With DFT-LDA, we obtain for PdIn2F5 (P4/mmm, tetragonal) ((001)-plane biaxial strain: +1%) a N(E) within ~0.2 eV of EF of 0.067 states/eV per atom. With CHGNet 0.3.0 (machine-learned potential), we obtain for scheelite-type SrZnF4 a cell volume per atom of 15 A^3/atom. As measured, SrZnF4 (I41/a) has a volume of 14.42 Å³/atom (diffraction). Calculations on Cu4AlInS6 (Cm, monoclinic) (+2% [001] uniaxial strain) with CHGNet 0.3.0 (machine-learned potential) yield a strain energy Es of 0.943 meV per atom and a uniaxial normal stress (compression negative) of 0.786 GPa. Calculations on Rh4Zn3As (I4/mmm, tetragonal) with DFT (PBEsol) yield a N(E) within ~0.2 eV of EF of 0.264 states/eV per atom, a polycrystalline shear modulus in the Voigt-Reuss-Hill approximation of 80.19 GPa, a Young's modulus E in the Hill approximation of 212.8 GPa, a c11 of 329.1 GPa, a c12 of 136.8 GPa and a c13 of 156.2 GPa. With r2SCAN meta-GGA, we obtain for Li5PO5 (C2/m, monoclinic) (remark: doubtful) a hole effective mass (harmonic mean over directions) of 1.957 m_0. Calculations on Ti5Pt3Ni2Ge5 (C2, monoclinic) (pressure: 5 GPa) with HSE06 hybrid DFT yield a cell volume per atom of 16 A^3/atom. With HSE06+D3(BJ), we obtain for Ca6SO2Br6 (P-31m) an incompressibility of 32 GPa. With r2SCAN meta-GGA, we obtain for B7P3As2Sb2 (R3m, rhombohedral) a ΔHf of 0.0 eV atom⁻¹. Calculations on LiInGeS4 (I-4, tetragonal) with PET-OMAD-S+D3(BJ) (machine-learned potential) yield a cell volume per atom of 22 A^3/atom. With HSE12s, we obtain for Li5Si (P-62m, hexagonal) a N(E) within ~0.2 eV of EF of 0.248 states/eV per atom. With PET-OMat-S (machine-learned potential), we obtain for La2YNi9 (R-3m, rhombohedral) a polycrystalline shear modulus in the Voigt-Reuss-Hill approximation of 44.06 GPa, a Young's modulus E in the Hill approximation of 117.5 GPa, a c11 of 182.9 GPa, a c12 of 103.0 GPa, a c13 of 76.42 GPa and a c33 of 183.7 GPa. Calculations on FeCo2Pt5 (Imma, orthorhombic) with EAM (force field) yield an incompressibility of 255 GPa. With rMS-RPBEl, we obtain for Ta4TiCrFe2 (P4/mmm, tetragonal) (lattice fixed to that of Ta4TiNbFe2) a total magnetic moment per atom of 0.1 μB per atom. With rev-vdW-DF2, we obtain for TaWMo2Se8 (Imm2, orthorhombic) a calculated energy gap of 0.0 eV. Calculations on Be2Zn3Se3Te2 (R3m, rhombohedral) with DFT (PBEsol) yield a hole effective mass (harmonic mean over directions) of 0.292 m_0. With r2SCAN meta-GGA, we obtain for AgIn2AsSe2 (I-4m2, tetragonal) (remark: doubtful: the gap is so narrow that the bands may be crossed or inverted) a calculated direct band gap of 0.040 eV. Calculations on Nb3Co2Cu (P4/mmm) with MACE-MPA-0 (machine-learned potential) yield an incompressibility of 163 GPa. With GLLB-SC, we obtain for wurtzite-derived Zn2PN3 (+2.4% [100] uniaxial strain) (remark: doubtful) a hole effective mass (harmonic mean over directions) of 0.944 m_0. With r2SCAN meta-GGA, we obtain for LaTaO4 (I41/a) (at 5 GPa) (remark: doubtful) a hole effective mass (harmonic mean over directions) of 2.209 m_0. With r2SCAN meta-GGA, we obtain for WO3 (P-421m, tetragonal) (+3% shear deformation between [110] and [001]) an average distance from each atom to its closest neighbor of 1.798 angstrom, a shortest center-to-vertex distance in the O coordination polyhedron of 1.775 angstrom and a longest O–X distance (X = first-shell neighbor) of 2.015 angstrom. Calculations on C6H11NO2 (Pna21, orthorhombic) (pressure: 2 GPa) with HSE06+D3 yield an effective mass of electrons of 1.75 m_0. With DFT (PBEsol), we obtain for Hf2Zr2N3 (R3m, rhombohedral) (+1.6% [0001] uniaxial strain) a N(E) within ~0.2 eV of EF of 0.627 states/eV per atom, a strain energy Es of 3.221 meV per atom and a uniaxial normal stress (compression negative) of 5.124 GPa. Calculations on BaAu2P4 (Fddd) (at 6 GPa) with PBEsol+D3(BJ) yield a calculated direct band gap of 0.641 eV. Calculations on CoNi2Ag3Al6 (Pm, monoclinic) with HSE06 hybrid DFT yield a total magnetic moment per atom of 0.1 μB per atom. Calculations on Sc4SnSe3 (Cmmm) (-1.5% biaxial strain in the (010) plane) with r2SCAN+SOC yield a N(E) within ~0.2 eV of EF of 0.438 states/eV per atom. With DFT (PBEsol), we obtain for Cs2TaBr6 (P-3m1) a cell volume per atom of 33 A^3/atom. Calculations on CsHfSb (P4/nmm, tetragonal) with SevenNet-l3i5 (machine-learned potential) (remark: without LO-TO splitting) yield an ω_max(Γ) of 167 cm-1. Calculations on Ca3MgZn2N2As2 (Pm, monoclinic) (lattice fixed to that of Ca3CdZn2N2As2) with DFT (PBEsol) yield an energy at which optical absorption first reaches 10 per micrometre of 2.020 eV, a reflectance at 589 nm of 38.65 %, a n at 589 nm of 4.196, an extinction coefficient κ (λ = 589 nm) of 0.600, a n at 193 nm of 1.450 and an extinction coefficient κ (λ = 193 nm) of 1.857. Calculations on HfTa2Mn3 (I4/mmm, tetragonal) (ordering with I4/mmm symmetry, 67% of pairs unlike) with MACE-MPA-0 (machine-learned potential) yield an incompressibility of 217 GPa. Calculations on Nb6MoRu (Cmmm, orthorhombic) with vdW-DF-cx (remark: doubtful: it includes the strain energy of another functional's geometry) yield an energy relative to the I4/mmm ordering of 0.106 meV per atom. Calculations on C14H14N4O4 (P-1, triclinic) (pressure: 1 GPa) with HSE06+D3 yield a lattice parameter a of 4.609 angstrom, a unit-cell edge length b of 8.523 angstrom, a lattice constant c of 8.757 angstrom, a D_calc of 1.573 g cm⁻³, an average distance from each atom to its closest neighbor of 1.134 angstrom and a shortest center-to-vertex distance in the H coordination polyhedron of 1.038 angstrom. Calculations on TaW3Mo4Ru4Pt4 (Immm) (-1.5% biaxial strain in the (001) plane) with PET-OMat-S (machine-learned potential) yield a cell volume per atom of 15 A^3/atom.